Computed values

We ran DFT (r2SCAN) on rhombohedral Zn₂InMn₃O₈ (space group No. 166) and found that its maximum site-projected spin moment is 3.800 Bohr magnetons.

We ran DFT-PBE on thortveitite-type Zn₂V₂O₇ and found that its orientationally averaged effective hole mass (harmonic average) is 1.891 m_e.

When rhombohedral CrF₃ (space group No. 167) (spins ferromagnetic) is calculated with DFT-PBEsol, the average volume per atom is 11.5 Å³ per atom.

When Cs2S3 (space group Cmc21) (+5.4% shear strain between [010] and [001]) is calculated with DFT-PBE, the electron effective mass m* is 0.71 m_e.

We ran PET-OMAD-S (machine-learned potential) on orthorhombic CsGeI₂Br (space group No. 47) (remark: without LO-TO splitting) and found that its highest phonon wavenumber at q = 0 (without LO–TO splitting) is 138 cm-1.

We ran DFT-PBEsol on rhombohedral ZnSiN₂ (space group No. 160) (-0.75% uniaxial strain along [11-20]) and found that its lowest zone-center optical phonon frequency (negative if imaginary) is 161.1 cm-1.

We ran DFT-PBEsol on rhombohedral ordered Ga₀.₄In₀.₆As (space group No. 160) and found that its E_f is -0.21 eV atom⁻¹.

When half-Heusler ScPdSb (space group No. 216) is calculated with PET-OMAD-S (machine-learned potential), the shear modulus (VRH average) is 44.13 GPa, the isotropic Young's modulus in the Voigt–Reuss–Hill (VRH) scheme is 115.6 GPa, the C11 is 145.9 GPa, the C12 is 78.76 GPa, the C44 is 52.99 GPa and the Poisson's ratio (Voigt–Reuss–Hill average) is 0.310.

We ran DFT-PBEsol on HfNb3 (space group P-6m2) and found that its average volume per atom is 18.7 Å³ per atom.

We ran DFT-PBE on HfW2TiO8 (space group Pmmm) (-2.4% biaxial strain in the (010) plane) and found that its average volume per atom is 11.2 Å³ per atom.

When Ba3TaZr2O9 (space group P4/mmm) is calculated with MACE-MPA-0 (machine-learned potential), the shear modulus (VRH average) is 83.93 GPa, the isotropic Young's modulus in the Voigt–Reuss–Hill (VRH) scheme is 212.7 GPa, the C11 is 289.9 GPa, the C12 is 86.02 GPa, the C13 is 82.99 GPa and the C33 is 287.4 GPa.

We ran HSE03 on a nanosheet of GeTe (-1% biaxial strain in its plane) and found that its computed band gap is 0.55 eV.

We ran DFT-PBE on Ga3InN4 (space group Cm) and found that its ⟨d⟩ from the In site to its 4 NNs is 2.129 Å.

We ran DFT (r2SCAN) on Nb2TiVO8 (space group Cm) (+1.5% uniaxial strain along [001]) and found that its net magnetization is 0.19 μB per atom.

When orthorhombic SnSi₂O₆ (space group No. 21) (+2.4% uniaxial strain along [010]) is calculated with DFT-PBEsol, the total energy per atom referenced to zero strain is 1.426 meV per atom and the σ (uniaxial, tension positive) is 1.269 GPa.

When tetragonal Th₂BiN₂ (space group No. 139) (at 1 GPa) is calculated with DFT (r2SCAN), the dilatation ΔV/V is -1.366 %.

We ran DFT-PBEsol on AuCu3Sn4 (space group Pmma) (-2% biaxial strain in the (001) plane) and found that its DOS near EF (about ±0.4 eV) is 0.331 states/eV per atom, its total energy per atom referenced to zero strain is 6.639 meV per atom and its direction-averaged in-plane stress σip (positive for tension) is -2.350 GPa.

Measurements on Co3Sb4O6F6 (I-43m) find a volume of 14.38 Å³/atom (293 K, diffraction). When Co3Sb4O6F6 (space group I-43m) is calculated with PBE+U, the average volume per atom is 15.0 Å³ per atom.

We ran HSEsol on a sheet of BiSBr and found that its EA is 4.98 eV.

We ran PBE+U on orthorhombic Ba₂YV₃O₈ (space group No. 65) and found that its net magnetization is 0.43 μB per atom.

When rhombohedral ordered Ga₀.₇₅Al₀.₂₅Sb (space group No. 160) (+1% uniaxial strain along [0001]) is calculated with r²SCAN+D3(BJ), the average volume per atom is 28.8 Å³ per atom.

When monoclinic PbCd₃Se₄ (space group No. 8) (+2.4% biaxial strain in the (100) plane) is calculated with DFT (LDA), the cell length a is 14.96 Å, the lattice parameter b is 4.441 Å, the unit-cell edge length c is 7.147 Å, the density is 6.343 g/cm³, the average nearest-neighbor distance is 2.650 Å and the shortest Cd–neighbor distance in the first coordination shell is 2.591 Å.

We ran revPBE on WHfO4 (space group Cmmm) and found that its DOS near EF (about ±0.2 eV) is 0.790 states/eV per atom.

We ran mBJ on trigonal LaYO₃ (space group No. 156) (+1.5% biaxial strain in the (10-10) plane) and found that its computed minimum direct band gap is 4.988 eV.